Simulation summary

formula	symmetry	system	functional	remark	result	expt.
tetragonal Ca2MgPd4Ga3	P-4m2	-	PET-OMat-S (machine-learned potential)	-	stiffness matrix element C44 26.38 GPa; ν_VRH 0.393; v_L (polycrystal) 3.892 km s⁻¹; v_t (polycrystal) 1.633 km s⁻¹; Θ_D (elastic) 203.8 K	-
Fe6TlSn	P4/mmm	-	AM05	-	net magnetic moment μ 1.68 Bohr magnetons per atom	-
orthorhombic ErSeI	Pmmn	-	r2SCAN+D3(BJ)	not the ground state; doubtful: the cells may be in different spin or electronic states, so their differences needn't come from the stated change	E_f -2.05 eV per atom	-
triclinic Mg2HfTiN4	P-1	P-1 order	r2SCAN-L	doubtful: the cells may differ in a second way, such as a distortion that only some of them made, so their differences needn't come from the stated change	directionally averaged hole effective mass (harmonic mean) 0.468 m_0	-
MoPt5Cu4	P4/mmm	-	SevenNet-0 (machine-learned potential)	-	minimum optical phonon frequency ω_min at the Γ point (imaginary modes negative) 32.27 cm⁻¹	-
trigonal Ga3Sc5N7P	P3m1	-	SevenNet-0 (machine-learned potential)	-	Hill shear modulus 39.54 GPa; VRH Young's modulus 107.9 GPa; stiffness matrix element C11 184.3 GPa; stiffness matrix element C12 95.73 GPa; stiffness matrix element C13 108.5 GPa; stiffness matrix element C33 201.6 GPa	-
D022 NbPd3	I4/mmm	+3% biaxial strain in the (110) plane	PET-OMAD-S (machine-learned potential)	-	volume per atom 15.6 Å³ per atom	unstrained NbPd3 (I4/mmm): volume = 14.90 Å³/atom (diffraction)
α-SrSiO3	C2/c	+2.4% uniaxial strain along [010], other dimensions held	B3PW91	-	calculated min. direct gap 6.727 eV	-